Computed values

Formula	Symmetry	System	experiment	Theory	Computed VBM–CBM gap [eV]
heazlewoodite-type Ni₃Se₂	-	-	-	DFT-LDA	0.00
LaAuCuGa	R3m	-	-	HSE	0.00
MgCd₃Se₂Te₂	P3m1	at a pressure of 8 GPa	-	mTASK	2.32
AuSbS₂	P-1	-	-	evGW0@r2SCAN	1.49
Ca₂SnPb₃Te₆	C2	-	-	GW (G0W0 from r2SCAN)	1.31
BN	P-6m2	+1.5% uniaxial deformation along [0001]	unstrained BN (P-6m2): optical gap 6.04 eV (deep-UV cryogenic micro-photoluminescence of the exciton)	DD-PBE0	6.51
Ca3MgO	Pm-3m	on the lattice of Ba3MgO	-	GGA-PBEsol	0.00
Li₂SrCaSb₂	P-3m1	-	-	DFT-LDA	0.48
Zn2SnGeAs4	I-4	-	-	HSE	0.88
chalcopyrite ZnSiP2	I-42d	+2% biaxial strain in the (100) plane	unstrained ZnSiP2 (chalcopyrite, I-42d): band gap 2.1 eV	DD-r2SCANH	1.96
La₂CCl₂	P-3m1	-	-	HSE06+D3(BJ)	1.05
BaTiN₂	I-42d	-	-	HISS	3.13
Ag₂GaSn	P4/mmm	-	-	HSE	0.00
Hf₃S₅Te	P31m	-	-	HSE	1.51
TiMoGe	Pmm2	-	-	rSCAN	0.00
Cd₃In₂GaP₃Se₃	Cm	-	-	HSE	1.39
BiSCl	P3m1	-	BiSCl (Pnma): band gap 1.89 eV (experimental value quoted from Springer Materials)	HSEsol	2.23
ScInAl₂N₄	R-3m	-2.4% (0001) biaxial strain	-	B3LYP	2.96
MgRh₂O₆	P-31m	-	-	PBEsol+DMFT	0.00
SrHfO₃	Cmcm	-1.5% (010) biaxial strain	unstrained SrHfO3 (cubic perovskite, Pm-3m): band gap 6.1 eV	HSE	5.74
BaSnO₃	C2/m	-	BaSnO3 (cubic perovskite, Pm-3m): band gap 3.0 eV (indirect, approximate)	r2SCANh+SOC	3.66
Nb₃Pt₂	I4/mmm	-	-	HSE	0.00
AgLi4NBr2	R-3m	-	-	WC	0.46
LiSnP	R-3m	keeping the LiSnAs lattice	-	GGA-PBEsol	0.00
CaAuP	Amm2	-	-	DFT-LDA	0.00
Na₂Ga₂OSe₃	C2	+0.5% uniaxial deformation along [010]	-	PBEsol+D3(BJ)	1.66
HfZrZnIn	I4/mmm	at a pressure of 15 GPa	-	HSE	0.00
Pt₃Pd₂	P-3m1	-	-	LAK	0.00
RhAlCl6	C2	-	-	HSE06+D3	3.60
TaWV₂Ge₂	P4mm	-	-	HSE	0.00
zincblende MgSe	-	-1.5% (001) biaxial strain	unstrained MgSe (zinc blende, F-43m): band gap 4.05 eV (300 K)	MN12-L	3.35
MgPb₂SnSe₂S₂	P2/m	-	-	GGA-PBEsol	0.00